First-principles data

Crystal; Space group; Case; Theory; Remark; Result; measured
Ni₆SnGeSi; P6̄; -; MACE-MPA-0 (machine-learned potential); -; "elastic constant C44 58.09 GPa; Poisson's ratio (Hill average) 0.386; longitudinal speed of sound in a polycrystal 4.816 km/s; transverse speed of sound in a polycrystal 2.078 km/s; elastic Debye temperature 299.0 K"; -
Ta₂NbMoC₂; P3m1; -; PET-OMAD-S (machine-learned potential); -; "elastic constant C44 64.95 GPa; Poisson's ratio (Hill average) 0.318; longitudinal speed of sound in a polycrystal 5.478 km/s; transverse speed of sound in a polycrystal 2.828 km/s; elastic Debye temperature 398.0 K"; -
YInN2; P4/nmm; on the lattice of ScInN2; PET-OMAD-S (machine-learned potential); -; "elastic constant C44 119.7 GPa; Poisson's ratio (Hill average) 0.279; longitudinal speed of sound in a polycrystal 7.578 km/s; transverse speed of sound in a polycrystal 4.193 km/s; elastic Debye temperature 609.7 K"; -
CoPdNi₂; R3m; -; MACE-MPA-0 (machine-learned potential); -; "elastic constant C44 84.57 GPa; Poisson's ratio (Hill average) 0.301; longitudinal speed of sound in a polycrystal 5.787 km/s; transverse speed of sound in a polycrystal 3.090 km/s; elastic Debye temperature 445.7 K"; -
NiRu2; I4/mmm; -; MACE-MPA-0 (machine-learned potential); -; "elastic constant C44 147.4 GPa; Poisson's ratio (Hill average) 0.278; longitudinal speed of sound in a polycrystal 6.220 km/s; transverse speed of sound in a polycrystal 3.450 km/s; elastic Debye temperature 485.0 K"; -
wurtzite indium(III) antimonide; P6₃mc; -; DFT-PBE; doubtful; "elastic constant C44 15.58 GPa; Poisson's ratio (Hill average) 0.296; Vickers hardness (empirical estimate) 2.703 GPa; longitudinal speed of sound in a polycrystal 3.367 km/s; transverse speed of sound in a polycrystal 1.813 km/s; elastic Debye temperature 182.4 K"; "InSb (F-43m): longitudinal speed of sound = 3.4 km/s, transverse speed of sound = 1.91 km/s (293 K), Debye temperature = 200 K (calorimetric, limit at 0 K); InSb (sphalerite, F-43m): Poisson's ratio = 0.27, Knoop hardness = 2.2 GPa (25 g load)"
ordered Sn₀.₅Ge₀.₅; P6₃mc; -; DFT-r2SCAN; -; "elastic constant C44 28.76 GPa; Poisson's ratio (Hill average) 0.236; Vickers hardness (empirical estimate) 5.338 GPa; longitudinal speed of sound in a polycrystal 4.294 km/s; transverse speed of sound in a polycrystal 2.524 km/s; elastic Debye temperature 272.2 K"; -
tellurium; P3₁21; -; PET-MAD-S 1.6 (machine-learned potential); -; "elastic constant C44 22.65 GPa; Poisson's ratio (Hill average) 0.302; longitudinal speed of sound in a polycrystal 2.216 km/s; transverse speed of sound in a polycrystal 1.179 km/s; elastic Debye temperature 118.2 K"; C44 = 31.2 GPa (trigonal, single crystal, constant electric field), Poisson's ratio = 0.33 (hexagonal), longitudinal speed of sound = 2610 m/s, or 2.61 km/s, transverse speed of sound = 1.41 km/s (polycrystal, 98% dense, ultrasonic pulse-echo), Debye temperature = 152 K (calorimetric)
AgSbI₄; P3m1; -; PBE+D3(BJ); -; "elastic constant C44 0.82 GPa; Poisson's ratio (Hill average) 0.456"; -
Fe2Co3Cu3; P4mm; -; EAM (force field); -; elastic constant C44 84.50 GPa; -
TiMo₂C₃; P6̄m2; -; SevenNet-l3i5 (machine-learned potential); -; "elastic constant C44 91.40 GPa; Poisson's ratio (Hill average) 0.333; longitudinal speed of sound in a polycrystal 8.243 km/s; transverse speed of sound in a polycrystal 4.121 km/s; elastic Debye temperature 629.8 K"; -
SrAl2PbO6; P4/mmm; -; MACE-MPA-0 (machine-learned potential); -; elastic constant C44 68.16 GPa; -
LiInAsCl; R3m; -; MACE-MPA-0 (machine-learned potential); -; elastic constant C44 10.80 GPa; -
Fe₂CoPd; P4/mmm; -; EAM (force field); -; "elastic constant C44 98.71 GPa; Poisson's ratio (Hill average) 0.387; longitudinal speed of sound in a polycrystal 4.724 km/s; transverse speed of sound in a polycrystal 2.031 km/s; elastic Debye temperature 295.5 K"; -
rutile stannic oxide; P4₂/mnm; -; DFT (LDA); -; "elastic constant C44 93.74 GPa; Poisson's ratio (Hill average) 0.307"; C44 = 103.1 GPa (cassiterite (rutile structure), 298 K), Poisson's ratio = 0.29 (298 K)
CoAg2Cu; P-6m2; -; PET-OMat-S (machine-learned potential); -; "elastic constant C44 31.05 GPa; Poisson's ratio (Hill average) 0.360; longitudinal speed of sound in a polycrystal 4.173 km/s; transverse speed of sound in a polycrystal 1.950 km/s; elastic Debye temperature 266.6 K"; -
YMo₄N₅; P4/mmm; -; PET-OMAD-S (machine-learned potential); -; "elastic constant C44 14.31 GPa; Poisson's ratio (Hill average) 0.405"; -
RuAg₂Co₃; P3m1; -; MACE-MPA-0 (machine-learned potential); -; "elastic constant C44 37.16 GPa; Poisson's ratio (Hill average) 0.332; longitudinal speed of sound in a polycrystal 4.851 km/s; transverse speed of sound in a polycrystal 2.431 km/s; elastic Debye temperature 338.3 K"; -
La₂NiAlO₆; P4/mmm; -; PET-OMat-S (machine-learned potential); -; "elastic constant C44 104.0 GPa; Poisson's ratio (Hill average) 0.267; longitudinal speed of sound in a polycrystal 6.657 km/s; transverse speed of sound in a polycrystal 3.754 km/s; elastic Debye temperature 553.9 K"; -
LaY2LuO6; P3m1; -; SevenNet-0+D3(BJ) (machine-learned potential); -; elastic constant C44 70.24 GPa; -
BaPbGe₂O₆; P4/mmm; -; MACE-MPA-0 (machine-learned potential); -; "elastic constant C44 129.7 GPa; Poisson's ratio (Hill average) 0.263; longitudinal speed of sound in a polycrystal 5.896 km/s; transverse speed of sound in a polycrystal 3.345 km/s; elastic Debye temperature 479.4 K"; -
Ru; Fm-3m; -; DFT-PBE; -; "elastic constant C44 241.3 GPa; Poisson's ratio (Hill average) 0.253; longitudinal speed of sound in a polycrystal 6.747 km/s; transverse speed of sound in a polycrystal 3.880 km/s; elastic Debye temperature 534.7 K"; "Ru (P63/mmc): longitudinal speed of sound = 6728 m/s (polycrystal, 293 K), Debye temperature = 555 K (compiled low-temperature limit); Ru (hcp, P63/mmc): Poisson's ratio = 0.25 (298 K, annealed), transverse speed of sound = 3740 m/s, or 3.74 km/s"
Ga₄P₂AsSb; R3m; -; DFT-PBE; -; "elastic constant C44 35.01 GPa; Poisson's ratio (Hill average) 0.247; Vickers hardness (empirical estimate) 5.592 GPa; longitudinal speed of sound in a polycrystal 4.845 km/s; transverse speed of sound in a polycrystal 2.808 km/s; elastic Debye temperature 322.7 K"; -
gold; Fm3̄m; -; DFT-PBEsol; -; "elastic constant C44 37.19 GPa; Poisson's ratio (Hill average) 0.432; longitudinal speed of sound in a polycrystal 3.305 km/s; transverse speed of sound in a polycrystal 1.141 km/s; elastic Debye temperature 150.3 K"; C44 = 42 GPa (cubic, single crystal, 296.5 K), Poisson's ratio = 0.42, longitudinal speed of sound = 3200 m/s (298 K, approximate typical value), transverse speed of sound = 1.2 km/s (polycrystal, 295 K), Debye temperature = 170 K (fcc, 298 K)
Y₂RhZn; P4/mmm; -; WC; -; "elastic constant C44 36.91 GPa; Poisson's ratio (Hill average) 0.333; longitudinal speed of sound in a polycrystal 4.357 km/s; transverse speed of sound in a polycrystal 2.181 km/s; elastic Debye temperature 266.2 K"; -
In₂CS; R3m; -; PET-MAD-S 1.6 (machine-learned potential); -; "elastic constant C44 18.50 GPa; Poisson's ratio (Hill average) 0.311; longitudinal speed of sound in a polycrystal 4.601 km/s; transverse speed of sound in a polycrystal 2.412 km/s; elastic Debye temperature 291.6 K"; -
Cs2BaZrS4; P-3m1; -; PET-OMat-S (machine-learned potential); -; elastic constant C44 12.16 GPa; -
NbAl; P4/mmm; -; DFT-PBE; -; elastic constant C44 104.9 GPa; -
GaAlPSb; P3m1; on the lattice of GaAlAsSb; PET-MAD-S 1.6 (machine-learned potential); -; elastic constant C44 29.02 GPa; -
IrCu; P6̄m2; -; PET-OMat-S (machine-learned potential); -; elastic constant C44 48.49 GPa; -
VTa₂C₃; P3̄m1; -; MACE-MPA-0 (machine-learned potential); -; "elastic constant C44 224.3 GPa; Poisson's ratio (Hill average) 0.251; longitudinal speed of sound in a polycrystal 7.109 km/s; transverse speed of sound in a polycrystal 4.101 km/s; elastic Debye temperature 619.1 K"; -
SrMgS₂; R3̄m; -; PET-MAD-S 1.6 (machine-learned potential); -; elastic constant C44 43.10 GPa; -